{"formula": "YOI", "sg": "P4/nmm", "case": "atomically thin sheet, 2 layers", "xc": "vdW-DF-C09", "electron affinity χ [eV]": 2.89}
{"formula": "Ag₂S", "sg": "Cmcm", "case": "(010) face, 10.4 Å film", "xc": "DFT-PBEsol", "electron affinity χ [eV]": 4.62, "measured": "Ag2S (P21/c): electron affinity 3.66 eV"}
{"formula": "A-type Y₂O₃", "sg": "P3̄m1", "case": "(0001) face, 17.3 Å film", "xc": "DFT (LDA)", "electron affinity χ [eV]": 2.47, "measured": "Y2O3 (Ia-3): electron affinity 1.84 eV"}
{"formula": "PbZnPF", "sg": "P4/nmm", "case": "(100) surface, 5.9 Å film", "xc": "HSE06@PBE", "electron affinity χ [eV]": 3.87}
{"formula": "Pt₂SnS₃Se₃", "sg": "Cm", "case": "atomically thin sheet, 1 layer", "xc": "PBE+D3(BJ)", "remark": "doubtful", "electron affinity χ [eV]": 4.47}
{"formula": "hexagonal diamond Sn", "sg": "P63/mmc", "case": "(0001) surface, 7.6 Å film, hydrogen-capped", "xc": "DFT-r2SCAN", "electron affinity χ [eV]": 4.29}
{"formula": "w-BN", "sg": "P6₃mc", "case": "(101̄0) face, 11.0 Å film", "xc": "DFT-PBE", "electron affinity χ [eV]": 2.68, "measured": "BN (cubic, F-43m): electron affinity -0.3 eV"}
{"formula": "gallite (GaCuS₂)", "case": "(110) face, 9.5 Å film", "xc": "rVV10", "electron affinity χ [eV]": 4.37}
{"formula": "Sn₃Se₂Te", "sg": "P3̄m1", "case": "(112̄0) face, 8.7 Å film", "xc": "DFT-PBE", "electron affinity χ [eV]": 3.87}
{"formula": "HfSSe", "sg": "P3m1", "case": "atomically thin sheet, 3 layers", "xc": "PBE+D3(BJ)", "electron affinity χ [eV]": 5.07}
{"formula": "2H-WS₂", "sg": "P6₃/mmc", "case": "atomically thin sheet, 3 layers", "xc": "DFT (LDA)", "electron affinity χ [eV]": 4.29, "measured": "WS2 (R3m): electron affinity 3.62 eV (film, 1 layer, inverse photoemission with UPS)"}
{"formula": "BaNCSCl", "sg": "P2₁/m", "case": "(010) face, 9.2 Å film", "xc": "PBE0@PBE", "electron affinity χ [eV]": 0.81}
{"formula": "HgBaO₂", "sg": "R3̄m", "case": "(112̄0) face, 4.2 Å film", "xc": "DFT-PBE", "electron affinity χ [eV]": 1.91}
{"formula": "In₃NAs₂", "sg": "P3m1", "case": "(112̄0) face, 6.0 Å film", "xc": "DFT (LDA)", "electron affinity χ [eV]": 4.76}
{"formula": "Te5Se", "sg": "C2", "case": "(100) surface, 11.8 Å film", "xc": "DFT-PBEsol", "electron affinity χ [eV]": 4.49}
{"formula": "Sn₂GeSeTe₂", "sg": "P3m1", "case": "(112̄0) face, 8.5 Å film", "xc": "PW91", "electron affinity χ [eV]": 4.01}
{"formula": "Y₂Ca₂CAs₂", "sg": "P6̄m2", "case": "(112̄0) face, 4.2 Å film", "xc": "DFT-PBEsol", "electron affinity χ [eV]": 2.82}
{"formula": "Cd5MgS5Se", "sg": "P31m", "case": "(10-10) surface, 18.6 Å film", "xc": "DFT-PBEsol", "electron affinity χ [eV]": 4.46}
{"formula": "Li3Zn2SbO6", "sg": "C2/m", "case": "(010) surface, 4.5 Å film", "xc": "DFT (LDA)", "electron affinity χ [eV]": 3.52}
{"formula": "orthorhombic MgSiN₂", "case": "(100) face, 13.3 Å film", "xc": "HSE06@PBE", "electron affinity χ [eV]": 2.22}
{"formula": "ordered Zr₀.₅Ti₀.₅S₂", "sg": "P2₁/m", "case": "(010) face, 5.5 Å film", "xc": "DFT-PBE", "electron affinity χ [eV]": 5.60}
{"formula": "CdPbSeTe", "sg": "R3m", "case": "(112̄0) face, 4.3 Å film", "xc": "rev-vdW-DF2", "electron affinity χ [eV]": 3.50}
{"formula": "Mg2CdZnO4", "sg": "Cm", "case": "(010) surface, 5.1 Å film", "xc": "DFT-PBE", "electron affinity χ [eV]": 3.84}
{"formula": "MoS₂", "case": "neutral missing molybdenum atom in a sheet, under +1.5% of biaxial strain in its plane, 36-atom cell", "xc": "DFT-PBE", "electron affinity χ [eV]": 5.55}
{"formula": "stishovite (SiO₂)", "sg": "P4₂/mnm", "case": "(001) face, 8.0 Å film", "xc": "PBEsol0", "electron affinity χ [eV]": 3.15, "measured": "SiO2 (amorphous): electron affinity 0.9 eV (300 K, approximate)"}
{"formula": "GaAl₂B₃N₃P₃", "sg": "P31m", "case": "(101̄0) face, 14.3 Å film", "xc": "PBE0@PBE", "electron affinity χ [eV]": 2.91}
{"formula": "delta-GaSe", "sg": "P6₃mc", "case": "atomically thin sheet, 2 layers", "xc": "DFT (LDA)", "electron affinity χ [eV]": 4.42, "measured": "GaSe (phase not stated): electron affinity 3.35 eV"}
{"formula": "diamond cubic Si", "sg": "Fd-3m", "case": "(001) surface, 5.5 Å film, hydrogen-capped", "xc": "HSE06@PBE", "electron affinity χ [eV]": 3.07}
{"formula": "Ga₂InP₃", "sg": "Imm2", "case": "(010) face, 5.9 Å film", "xc": "DFT-PBE", "electron affinity χ [eV]": 5.06}
{"formula": "ordered Mg₀.₄Cd₀.₂Zn₀.₄S", "sg": "R3m", "case": "(112̄0) face, 3.9 Å film", "xc": "HSEsol", "electron affinity χ [eV]": 3.24}
{"formula": "ordered AlP₀.₅Sb₀.₅", "sg": "P3m1", "case": "(112̄0) face, 10.2 Å film", "xc": "DFT (LDA)", "electron affinity χ [eV]": 4.19}
{"formula": "rutile SnO₂", "case": "(001) face, 8.0 Å film", "xc": "WC", "electron affinity χ [eV]": 5.90, "measured": "SnO2 (P42/mnm): electron affinity 4.8 eV"}